| crystal | space group | case | theory | remark | result | experiment |
|---|---|---|---|---|---|---|
| rock-salt titanium carbide | - | - | GFN1-xTB (tight binding) | - | average volume per atom 10 Å³ per atom | volume 10.13 Å³/atom (diffraction) |
| CdTe | P3m1 | - | PBE+D3(BJ) | - | ΔEf 0.0 eV atom⁻¹ | CdTe (F-43m): formation enthalpy -100 kJ/mol, or -0.5182 eV/atom (metal solution calorimetry) |
| Li₅NCl₂ | R3̄m | under 12 GPa pressure | PBEsol | - | volume strain εV -18.16 % | - |
| BaAlGeH | P3m1 | - | RPBE | - | average volume per atom 23 Å³ per atom | volume 21.32 Å³/atom (300 K, diffraction) |
| rock-salt NaF | Fm-3m | +2% biaxial strain in the (111) plane, other dimensions held | PBEsol | - | average electronic part of the relative permittivity 1.875; direction-averaged n(0) 1.369; refractive index difference ne − no -0.004 | unstrained NaF (rocksalt, Fm-3m): electronic permittivity 1.74 (long-wavelength electronic); unstrained NaF (villiaumite, Fm-3m): refractive index 1.327 (at 589 nm) |
| Ag₅AuCl₆ | R3 | - | PBEsol+D3 | doubtful: it includes the strain energy of another functional's geometry | ΔEf -0.3 eV atom⁻¹ | - |
| ZnHg₆SeTe₆ | R3m | - | Stillinger-Weber (force field) | - | average volume per atom 32 Å³ per atom | - |
| HfZr₃O₈ | R3̄m | - | SevenNet-0 (machine-learned potential) | - | lowest zone-center optical phonon frequency (negative if imaginary) 77.53 cm-1 | - |
| Ga₂TeSe | R3m | - | PBE+D3(BJ) | without LO-TO splitting | highest Γ-point phonon frequency 293 cm-1 | - |
| zinc-blende SiGe | - | (001) plane strained biaxially by +1.5% | PBE | - | average volume per atom 23 Å³ per atom | - |
| Cr₅S₈ | P3̄m1 | under 2 GPa pressure | PBE | - | theoretical bandgap 0.0 eV | - |
| Li₄AsH | I4₁/a | -2.25% [001] uniaxial strain, lateral dimensions fixed | AM05 | - | average electron effective mass 0.31 m0 | - |